formula, symmetry, system, theory, computed band gap Eg [eV], lab value
hafnium tungsten nitride (HfWN₂), P-6m2, +1% isotropic strain within the (10-10) plane, DFT (PBE), 0.00, -
InAlAsSb, Pmm2, -, DFT (PBEsol), 0.18, -
Co-Pt-Ni compound Co₂PtNi₂, R3m, +1.2% isotropic strain within the (0001) plane, DFT (PBEsol), 0.00, -
Ag2In4Sn, I4mm, +0.8% biaxial strain in the (100) plane, DFT (PBEsol), 0.00, -
IrCu2Al6, P2/m, at 12 GPa, r2SCAN meta-GGA, 0.00, -
LaScAl2O6, I-42m, -, DFT-LDA, 3.02, -
Pb₂SSe, Pmn2₁, -, r2SCAN0, 1.67, "PbS0.5Se0.5 (alloy, Fm-3m): band gap = 0.33 eV (300 K)"
AlB₃P₄, P-43m, -, HSE06 hybrid DFT, 1.72, -
SnSi₃O₈, C2, -, DFT (PBEsol), 3.52, -
Ta3As5, P4/mmm, -, MS2, 0.00, -
magnesium tin oxide (MgSnO₂), P4mm, -, PBEsol+D3(BJ), 1.18, -
ZrSSe, P3m1, -, PBE+D3(BJ), 0.41, "ZrSSe (alloy, P-3m1): band gap = 1.32 eV (optical absorption)"
In2SeS, P21/m, -, PBE+D3(BJ), 0.67, -
BiRuO3, R3c, -, DFT (PBEsol), 0.00, -
SiAs2, Pa-3, on the lattice of SiP2, DFT (PBE), 0.00, -
tantalum niobium vanadium oxide (Ta₂NbVO₁₀), Pm, under uniaxial strain of -1.5% in the [001] direction, HSEsol, 2.91, -
Sr2MnFeO6, P4/mmm, -, r2SCAN meta-GGA, 0.00, -
Pt-Ru-Ga-Al compound PtRu₂GaAl₂, Cmmm, -, DFT (PBEsol), 0.00, -
K3TaO8, I-42m, -0.75% biaxial strain in the (001) plane, HSE06@PBE, 5.62, -
LaAgOS, P4/nmm, -, HSE06 hybrid DFT, 2.39, -
InGaSSe, P-6m2, -, PBE+D3, 0.60, -
2H-AlP, -, [11-20]–[0001] shear strain: +3.38%, HSE06 hybrid DFT, 2.69, "unstrained AlP (zincblende, F-43m): band gap = 2.45 eV (298 K, indirect)"
orthorhombic BaTiO₃, -, "-3% biaxial strain parallel to (001), zero out-of-plane strain", GW (G0W0@PBE), 3.80, unstrained BaTiO3 (P4mm): band gap = 3.1 eV (bulk)
D022 NbPd3, I4/mmm, +2.4% biaxial strain in the (100) plane, SCAN, 0.00, -
w-AlN, -, -, GW (G0W0@LDA), 5.69, "band gap = 6.2 eV (2H, 300 K)"
SnReS2Se2, P3m1, "-3% biaxial strain in the (0001) plane, other dimensions held", PBE+D3(BJ), 0.00, -
PtNi3GeSi3, Pm, +1% biaxial strain in the (010) plane, DFT (PBE), 0.00, -
Re₂Se₃Te, P3m1, -, WC, 0.00, -
Ge₅C₇, Cm, under 2 GPa pressure, r2SCAN meta-GGA, 0.00, -
Zn₃P₂O₈, C2/c, -, DFT (PBE), 3.42, -
LiHS, Pmc2₁, -, HSE06@PBE, 4.55, -
scandium indium nitride (Sc₃InN₄), P4/mmm, -, DFT (PBEsol), 0.24, -